Computed values

1. Sn2FeMn5 (space group Amm2), on the lattice of Mn5FeGe2: r2SCAN meta-GGA density of states N(E) averaged over approximately EF ± 0.2 eV 0.693 states/eV per atom, spin polarization near the Fermi level -30.93 %, maximum site-projected spin moment 3.346 Bohr magnetons
2. rock-salt HfN (space group Fm-3m): r2SCAN meta-GGA density of states N(E) averaged over approximately EF ± 0.2 eV 0.294 states/eV per atom, mean carrier speed at the Fermi energy 11.20 10⁵ m/s, free-carrier plasma energy averaged over all directions 9.401 eV, direction-averaged resistivity scaling figure of merit (ρ0λ) 6.555 10⁻¹⁶ Ω m²; vs expt.: HfN (Fm-3m): plasma energy = 8.01 eV (film, 295 K, Drude-Lorentz fit to published optical spectra)
3. Al5Ni4Co (space group P4/mmm): DFT (PBEsol) density of states N(E) averaged over approximately EF ± 0.2 eV 0.473 states/eV per atom
4. InGaAsSb (space group R3m), +1.2% biaxial strain in the (0001) plane: DFT (PBE) density of states N(E) averaged over approximately EF ± 0.2 eV 0.112 states/eV per atom, E_strain 2.247 meV/atom, average in-plane normal stress (+ tensile, − compressive) 1.001 GPa
5. PaN (space group P63/mmc): r2SCAN meta-GGA density of states N(E) averaged over approximately EF ± 0.2 eV 0.949 states/eV per atom, polycrystalline shear modulus in the Voigt-Reuss-Hill approximation 59.68 GPa, Hill-averaged Young's modulus 162.7 GPa, energy relative to the rock-salt phase 509.4 meV/atom, νH 0.363, polycrystalline longitudinal sound velocity 4.576 km s⁻¹
6. ZrHfSe4 (space group P4/mmm): DFT-LDA (remark: doubtful) density of states N(E) averaged over approximately EF ± 0.2 eV 0.368 states/eV per atom
7. Cu3Ni3Sb2 (space group Pmm2): DFT (PBE) density of states N(E) averaged over approximately EF ± 0.2 eV 0.526 states/eV per atom
8. titanium ditelluride (TiTe2), 2D form: RPBE density of states N(E) averaged over approximately EF ± 0.2 eV 0.459 states/eV per atom
9. Ir5Ru (space group C2/m), -3.6% uniaxial strain along [001]: DFT-LDA density of states N(E) averaged over approximately EF ± 0.2 eV 0.810 states/eV per atom, E_strain 39.84 meV/atom, uniaxial stress (tension positive) -26.32 GPa
10. Co6WTa (space group P4/mmm), -0.8% biaxial strain in the (001) plane: r2SCAN meta-GGA density of states N(E) averaged over approximately EF ± 0.2 eV 0.845 states/eV per atom, E_strain 2.212 meV/atom, average in-plane normal stress (+ tensile, − compressive) -3.802 GPa
11. GaMo2 (space group P6_3/mmc): DFT (PBE) density of states N(E) averaged over approximately EF ± 0.2 eV 0.863 states/eV per atom, free-carrier plasma energy averaged over all directions 4.402 eV, free-carrier plasma energy in the ab plane 4.655 eV, Drude plasma energy ħω_p along the c axis 3.848 eV, direction-averaged resistivity scaling figure of merit (ρ0λ) 9.871 10⁻¹⁶ Ω m², resistivity–mean free path product in the basal plane 8.560 10⁻¹⁶ Ω m²
12. MoZrN2 (space group P-6m2): DFT (PBEsol) density of states N(E) averaged over approximately EF ± 0.2 eV 0.407 states/eV per atom, mean carrier speed at the Fermi energy 4.615 10⁵ m/s
13. In4O4SSe (space group Pmmm), -1% biaxial strain in the (001) plane: DFT (PBE) (remark: doubtful) density of states N(E) averaged over approximately EF ± 0.2 eV 0.024 states/eV per atom
14. WNb2 (space group P-3m1): DFT (PBEsol) density of states N(E) averaged over approximately EF ± 0.2 eV 0.892 states/eV per atom
15. Ta2NbCrN4 (space group P3m1), +2.4% biaxial strain in the (0001) plane: DFT (PBE) (remark: doubtful) density of states N(E) averaged over approximately EF ± 0.2 eV 0.501 states/eV per atom, E_strain 13.61 meV/atom, average in-plane normal stress (+ tensile, − compressive) 6.827 GPa
16. CoAl (space group P4/nmm): DFT-LDA density of states N(E) averaged over approximately EF ± 0.2 eV 1.073 states/eV per atom, mean carrier speed at the Fermi energy 2.106 10⁵ m/s, spin polarization near the Fermi level -42.94 %, maximum site-projected spin moment 0.863 Bohr magnetons